DFT (r2SCAN) predicts that AuFeOS in R3m (-1.2% biaxial strain in the (0001) plane) (remark: doubtful: the average over energy may be far from the value at the Fermi level itself, and can even change the other way) has a D(E) averaged from about 0.2 eV below to about 0.2 eV above EF of 0.362 states/eV per atom, an avg. Fermi velocity vF of 3.572 10⁵ m/s and a spin polarization around the Fermi energy of -18.84 %.
DFT (PBEsol) gives Ti4CN3 in Pmmm (+1.5% biaxial strain in the (001) plane) a D(E) averaged from about 0.2 eV below to about 0.2 eV above EF of 0.389 states/eV per atom, an E_strain of 7.512 meV/atom and a ⟨σ∥⟩ (tension positive) of 8.496 GPa.
DFT (PBE) gives Y2Ni3PCl in R3m (+2% uniaxial strain along [0001], other dimensions held) a D(E) averaged from about 0.2 eV below to about 0.2 eV above EF of 0.514 states/eV per atom, an E_strain of 1.505 meV/atom and a σ_uniaxial (tensile > 0) of 1.638 GPa.
optB88-vdW gives cubic Laves phase SrAl2 (remark: doubtful) a D(E) averaged from about 0.2 eV below to about 0.2 eV above EF of 0.524 states/eV per atom.
DFT (PBE) gives α-Ti in P63/mmc a D(E) averaged from about 0.2 eV below to about 0.2 eV above EF of 1.088 states/eV per atom.
SCAN gives SbTiO3 in Pm-3m (at 4 GPa) a D(E) averaged from about 0.2 eV below to about 0.2 eV above EF of 0.419 states/eV per atom.
DFT (PBEsol) gives Co2NiSi6 in I4/mmm (-1.2% biaxial strain in the (001) plane) a D(E) averaged from about 0.2 eV below to about 0.2 eV above EF of 0.245 states/eV per atom, an E_strain of 2.752 meV/atom and a ⟨σ∥⟩ (tension positive) of -2.800 GPa.
DFT (r2SCAN) predicts that Fe5Ni in Cmmm has a D(E) averaged from about 0.2 eV below to about 0.2 eV above EF of 0.704 states/eV per atom, a spin polarization around the Fermi energy of -61.97 % and a maximum spin magnetic moment on a single atom of 2.771 μ_B.
DFT (r2SCAN) gives LaLi2In in Fm-3m (at 2 GPa) a D(E) averaged from about 0.2 eV below to about 0.2 eV above EF of 0.226 states/eV per atom and an avg. Fermi velocity vF of 4.186 10⁵ m/s.
WC gives Sr2TiNbO6 in P4/mmm (+1.6% biaxial strain in the (110) plane) a D(E) averaged from about 0.2 eV below to about 0.2 eV above EF of 0.215 states/eV per atom, an E_strain of 7.527 meV/atom and a ⟨σ∥⟩ (tension positive) of 5.887 GPa.
AM05 predicts that ScP2S4I in P4/mmm has a D(E) averaged from about 0.2 eV below to about 0.2 eV above EF of 0.282 states/eV per atom.
DFT (LDA) predicts that AuCuNiSn in Pmn21 has a D(E) averaged from about 0.2 eV below to about 0.2 eV above EF of 0.406 states/eV per atom.
DFT (PBE) gives Si2Bi2O in I4/mmm (on the lattice of Si2Sb2O) a D(E) averaged from about 0.2 eV below to about 0.2 eV above EF of 0.320 states/eV per atom.
DFT (PBEsol) gives PdGeO2 in R-3m a D(E) averaged from about 0.2 eV below to about 0.2 eV above EF of 0.624 states/eV per atom and an avg. Fermi velocity vF of 2.490 10⁵ m/s.
DFT (PBEsol) gives AuAg2Sn in Pmm2 (-0.8% biaxial strain in the (010) plane) a D(E) averaged from about 0.2 eV below to about 0.2 eV above EF of 0.287 states/eV per atom, an E_strain of 1.013 meV/atom and a ⟨σ∥⟩ (tension positive) of -1.071 GPa.
Experimentally, CoPd (alloy, Fm-3m) has an ordered moment of 2 μB (for Co, neutron diffuse scattering). DFT (PBE) gives CoPd in Pm-3m a D(E) averaged from about 0.2 eV below to about 0.2 eV above EF of 1.609 states/eV per atom, an avg. Fermi velocity vF of 2.396 10⁵ m/s, a spin polarization around the Fermi energy of -87.82 % and a maximum spin magnetic moment on a single atom of 1.980 μ_B.
DFT (PBE) gives LaPtIn in P-62m a D(E) averaged from about 0.2 eV below to about 0.2 eV above EF of 0.722 states/eV per atom.
rev-vdW-DF2 gives FeCoSi4 in R-3m (at 5 GPa) a D(E) averaged from about 0.2 eV below to about 0.2 eV above EF of 0.581 states/eV per atom.
DFT (PBEsol) predicts that RbSr3AsSe2 in P4/mmm (-3% biaxial strain in the (001) plane) has a D(E) averaged from about 0.2 eV below to about 0.2 eV above EF of 0.239 states/eV per atom, an E_strain of 18.14 meV/atom and a ⟨σ∥⟩ (tension positive) of -2.735 GPa.
DFT (LDA) gives C3Si5 in Cm a D(E) averaged from about 0.2 eV below to about 0.2 eV above EF of 0.163 states/eV per atom.
DFT (LDA) predicts that HgSnSeTe in P4/mmm has a D(E) averaged from about 0.2 eV below to about 0.2 eV above EF of 0.344 states/eV per atom and an avg. Fermi velocity vF of 7.222 10⁵ m/s.
DFT (PBE) predicts that MnNi2Ge2 in Cmcm (+3.6% shear strain between [010] and [100]) has a D(E) averaged from about 0.2 eV below to about 0.2 eV above EF of 0.442 states/eV per atom, a spin polarization around the Fermi energy of 5.22 %, a maximum spin magnetic moment on a single atom of 3.474 μ_B, an E_strain of 2.780 meV/atom and a shear stress component of 1.758 GPa.
DFT (LDA) gives Ag2CuIn in P4/mmm a D(E) averaged from about 0.2 eV below to about 0.2 eV above EF of 0.279 states/eV per atom and an avg. Fermi velocity vF of 11.71 10⁵ m/s.
DFT (PBE) gives ordered Sn0.5Ge0.5 in R3m a D(E) averaged from about 0.2 eV below to about 0.2 eV above EF of 0.149 states/eV per atom.
DFT (PBEsol) gives ScAuGa in P63mc a D(E) averaged from about 0.2 eV below to about 0.2 eV above EF of 0.682 states/eV per atom.
DFT (r2SCAN) predicts that AuTlTe2 in I-4m2 has a D(E) averaged from about 0.2 eV below to about 0.2 eV above EF of 0.575 states/eV per atom and an avg. Fermi velocity vF of 5.652 10⁵ m/s.
In experiments on WS2 (P63/mmc), the Young's modulus is 302.4 GPa (monolayer). GFN1-xTB (tight binding) gives 1T-WS2 a D(E) averaged from about 0.2 eV below to about 0.2 eV above EF of 0.382 states/eV per atom, an avg. Fermi velocity vF of 4.399 10⁵ m/s, a shear modulus (VRH average) of 39.75 GPa, a polycrystalline Young's modulus (Hill) of 98.19 GPa, an energy relative to the R3m phase of 263.4 meV/atom and a ν (Hill average) of 0.235.
DFT (PBEsol) gives a sheet of Re2VS4Se2 (+1% biaxial strain in its plane) a D(E) averaged from about 0.2 eV below to about 0.2 eV above EF of 0.350 states/eV per atom, an E_strain of 2.006 meV/atom and an average in-plane stress σ2D (+ tensile, − compressive) of 1.257 N/m.
revPBE gives NbSF2 in P4/mmm (-3% biaxial strain in the (001) plane) a D(E) averaged from about 0.2 eV below to about 0.2 eV above EF of 0.440 states/eV per atom, an avg. Fermi velocity vF of 5.183 10⁵ m/s, an E_strain of 31.73 meV/atom and a ⟨σ∥⟩ (tension positive) of -9.010 GPa.
DFT (r2SCAN) predicts that ThAu2Al2 in P4/nmm (-0.75% biaxial strain in the (110) plane) has a D(E) averaged from about 0.2 eV below to about 0.2 eV above EF of 0.364 states/eV per atom, an E_strain of 1.444 meV/atom and a ⟨σ∥⟩ (tension positive) of -1.487 GPa.
DFT (r2SCAN) gives SnZn3Te4 in P4/mmm a D(E) averaged from about 0.2 eV below to about 0.2 eV above EF of 0.263 states/eV per atom.
DFT (r2SCAN) predicts that SrCdOsO4 in I4mm has a D(E) averaged from about 0.2 eV below to about 0.2 eV above EF of 0.382 states/eV per atom.